Calculated properties

| crystal | symmetry | case | theory | remark | theoretical lowest direct band-gap energy E_dir [eV] | measured |
|---|---|---|---|---|---|---|
| AsPN2Br4 | Cm | - | PBE+D3(BJ) | - | 2.179 | - |
| AlBN2 | #160 | (0001) biaxial strain, ε = -2% | GW (G₀W₀@PBE) | - | 5.407 | - |
| rock-salt NaCl | Fm-3m | at 3 GPa | GW (G₀W₀@PBE) | - | 8.509 | NaCl (Fm-3m) at ambient pressure: band gap 8.9 eV |
| TiWO5 | I4mm | on the lattice of HfWO5 | LDA+U | - | 0.616 | - |
| Cd3Be3S5Se | P3m1 | +2% uniaxial strain along [0001], other dimensions held | GGA-PBEsol | - | 1.429 | - |
| LuNbO4 | #115 | at a pressure of 5 GPa | HSE06 hybrid DFT | - | 3.518 | - |
| AlN4ScY2 | #166 | (10-10) biaxial strain, ε = +1% | HSE06 hybrid DFT | - | 2.385 | - |
| geikielite (MgTiO3) | R-3 | - | r²SCANh | - | 5.014 | band gap 3.7 eV (298 K) |
| BiSbTe3 | - | free-standing 2D crystal | GLLB-SC | - | 1.684 | - |
| GeMgSb2 | #33 | (001) biaxial strain, ε = -1% | r²SCANh | - | 1.261 | - |
| MoS2Se2W | #156 | [11-20] axis strained uniaxially by +1% | HSE06@PBE | - | 2.066 | MoS2Se2W (alloy, P63/mmc): optical gap 1.74 eV (nanostructure, UV-Vis absorbance) |
| Al2AsGaSb2 | #156 | - | revPBE | doubtful: the gap is so narrow that the bands may be crossed or inverted | 0.135 | - |
| wurtzite SZn | #186 | [0001] axis strained uniaxially by +0.5% | HSE06@PBE | - | 3.182 | unstrained SZn (2H, P63mc): band gap 3.91 eV (2 K, gap at Gamma) |
| CuAlAsCl | R3m | +2.4% biaxial strain in the (0001) plane | vdW-DF-cx | - | 1.382 | - |
| wurtzite GaP | P63mc | - | GW (G₀W₀@PBE) | - | 1.908 | GaP (P63mc): band gap 2.19 eV (nanostructure, film, 10 K, photoluminescence excitation) |
| AgBiSeTe | #160 | - | HSE06@PBE | - | 1.322 | - |